Simulation summary

Formula & Space group & Functional & Remark & Formation energy [eV per atom] & expt. \\
\hline
WSn3S2Se3 & No. 156 & rVV10 & - & -0.14 & - \\
LiAgS & F-43m & PBEsol & - & -0.54 & - \\
NiAs-type PtSn & P63/mmc & LAK & - & -0.54 & formation enthalpy -117.2 kJ/mol (298 K, direct calorimetry) \\
K3Fr2Cl5 & No. 12 & r²SCAN & - & -2.19 & - \\
Pb5SnS6 & P-3m1 & r²SCAN & - & -0.64 & - \\
SrRhZnAl2 & I4mm & r2SCAN-L & - & -0.51 & - \\
SnCuLu & No. 186 & BEEF-vdW & - & -0.50 & - \\
AgPdSrBa & No. 216 & HSE06 & - & -0.40 & - \\
Hf3RuIn2 & P4/mmm & LDA & - & -0.38 & - \\
GaIr2V & No. 225 & PBEsol & - & -0.34 & - \\
PtPdAs4 & No. 14 & MS2 & doubtful: it includes the strain energy of another functional's geometry & -0.48 & - \\
AgRbC2 & No. 123 & vdW-DF2 & - & -0.01 & - \\